mazorite (Ba3P2O8)
functional: DFT (r2SCAN)
remark: without LO-TO splitting
ω_max(Γ): 1045 cm⁻¹
experiment: highest zone-centre phonon = 1043 cm⁻¹ (powder, Raman)

In3Al2P2As3 (R3m), (0001)-plane biaxial strain: +1%
functional: B3LYP
average volume per atom: 26.5 Å³/atom

Rb2PdS2 (Immm)
functional: DFT (r2SCAN)
average volume per atom: 26.5 Å³/atom

WMnFeAl (F-43m)
functional: MACE-MPA-0 (machine-learned potential)
formation energy per atom: -0.22 eV per atom

RbCu2VS4 (Ama2)
functional: optPBE-vdW
theoretical band gap: 1.09 eV
experiment: band gap = 1.45 eV (optical measurement)

HfNbInAl (P4mm)
functional: WC+SOC
electronic density of states near the Fermi level (within about 0.2 eV): 0.487 states/eV per atom
Fermi velocity averaged over the Fermi surface: 4.004 10⁵ m/s

MnCo2Sn (Fm-3m), [110]–[001] shear strain: +1.12%
functional: hybrid DFT (HSE06)
remark: doubtful; without LO-TO splitting
ω_max(Γ): 232 cm⁻¹

CsScS2 (P63/mmc), at 1.5 GPa
functional: r²SCAN+D3(BJ)-ATM
static dielectric constant κ: 12.8

1T-PtS2 (P-3m1), at 3 GPa
functional: r²SCAN+D3(BJ)
a: 3.551 Å
c-axis length: 4.686 Å
density: 8.409 g cm⁻³
average nearest-neighbour interatomic distance: 2.379 Å
shortest center-to-vertex distance in the S coordination polyhedron: 2.379 Å
longest S–neighbour distance in the first coordination sphere: 2.379 Å
experiment: PtS2 (CdI2 type, P-3m1) at ambient pressure: a = 3.544, c = 5.029 Å; PtS2 (P-3m1) at ambient pressure: density = 7.66 g/cm³ (298 K)

ZrTeHBr (R3m)
functional: HSE06+D3
remark: without LO-TO splitting
ω_max(Γ): 1111 cm⁻¹

Ga4CO4 (I-4)
functional: TASK
theoretical minimum vertical band gap: 3.617 eV

VIrCo (P63/mmc), (0001)-plane biaxial strain: +0.75%
functional: MS2
electronic density of states near the Fermi level (within about 0.2 eV): 0.655 states/eV per atom

LaRhZnGe2 (I-4m2)
functional: AM05
electronic density of states near the Fermi level (within about 0.2 eV): 0.540 states/eV per atom

TaNb3N4O4 (Cm)
functional: DFT (r2SCAN)
average volume per atom: 13.5 Å³/atom

Sb4BNAs4 (I-4)
functional: MACE-MPA-0 (machine-learned potential)
lowest optical phonon frequency at Γ (imaginary shown as negative): 47.25 cm⁻¹

rhombohedral graphite (carbon), [1-100]–[11-20] shear strain: +3.38%
functional: GFN1-xTB (tight binding)
lowest optical phonon frequency at Γ (imaginary shown as negative): 763.5 cm⁻¹

AlB2-type zirconium diboride, [0001]–[1-100] shear strain: +3%
functional: DFT (r2SCAN)
remark: without LO-TO splitting
ω_max(Γ): 772 cm⁻¹

Mg2Zn3STe4 (R3m), +1.5% biaxial strain in the (11-20) plane, other dimensions held
functional: DFT (r2SCAN)
lowest optical phonon frequency at Γ (imaginary shown as negative): 30.83 cm⁻¹
direction-averaged optical dielectric constant: 6.372
mean long-wavelength refractive index: 2.524

MnGaO3 (P63/mmc), on the lattice of NiGaO3
functional: hybrid DFT (HSE06)
remark: doubtful: the run may have ended in a false, metastable or unconverged electronic or spin state; without LO-TO splitting
ω_max(Γ): 1481 cm⁻¹

ordered Sn0.4Si0.2Ge0.4 (R3m), at 4 GPa
functional: DFT (PBEsol)
electronic density of states near the Fermi level (within about 0.2 eV): 0.132 states/eV per atom

La5ScRh2Zn4 (I4mm)
functional: WC
remark: doubtful: it includes the strain energy of another functional's geometry
energy relative to the composition-weighted average of Sc3RhZn2 and La3RhZn2 in their P4/mmm forms: 30.15 meV atom⁻¹

ScInN2 (R3m), -0.5% biaxial strain in the (0001) plane
functional: PET-MAD-S 1.6+D3(BJ) (machine-learned potential)
E_strained − E_unstrained: 0.595 meV atom⁻¹
direction-averaged in-plane stress σ_ip (positive for tension): -1.333 GPa

AgGa3As2S2 (P-4m2), on the lattice of AgGa3As2Se2
functional: LC-ωPBE
theoretical band gap: 5.77 eV

KGaS3 (Cmc21)
functional: PBE0-1/3
theoretical minimum vertical band gap: 2.784 eV

Pd7Fe (Fm-3m)
functional: r²SCAN+rVV10
electronic density of states near the Fermi level (within about 0.2 eV): 1.002 states/eV per atom
spin polarization ratio near the Fermi energy: -64.96 %
maximum atom-resolved spin moment: 3.625 Bohr magnetons

LiZn2ScO4 (I-42m)
functional: hybrid DFT (HSE06)
average volume per atom: 12.0 Å³/atom

Fe5Ni (P4/mmm), uniaxial strain ∥ [001]: -1.5%
functional: hybrid DFT (HSE06)
remark: not the ground state
electronic density of states near the Fermi level (within about 0.2 eV): 0.413 states/eV per atom
spin polarization ratio near the Fermi energy: -46.32 %
maximum atom-resolved spin moment: 3.256 Bohr magnetons
E_strained − E_unstrained: 0.747 meV atom⁻¹
σ (uniaxial, tension positive): -0.306 GPa

In2Ga3P2Sb3 (R3m), using the In2Ga3P2As3 cell parameters
functional: DFT (PBEsol)
electronic density of states near the Fermi level (within about 0.2 eV): 0.095 states/eV per atom

Sc6AsP2Se3 (C2/m)
functional: DFT (PBEsol)
formation energy per atom: -1.65 eV per atom

Bi2TeO6 (Ccce)
functional: DFT (PBEsol)
harmonic mean of the directional hole effective masses: 1.750 m_e
arithmetic mean of the Voigt and Reuss shear moduli: 35.35 GPa
Young's modulus (Voigt–Reuss–Hill average): 96.18 GPa
Hill-averaged Poisson ratio: 0.360
longitudinal sound speed in the polycrystalline material: 4.416 km/s

Rb5LiO6 (Imm2)
functional: DFT (PBEsol)
remark: doubtful
harmonic mean of the directional hole effective masses: 4.011 m_e

Zr3Cd (Pm-3m)
functional: DFT (r2SCAN)
electronic density of states near the Fermi level (within about 0.2 eV): 0.866 states/eV per atom
Fermi velocity averaged over the Fermi surface: 2.819 10⁵ m/s
ħω_p (directional average): 3.371 eV
direction-averaged ρλ: 17.21 10⁻¹⁶ Ω m²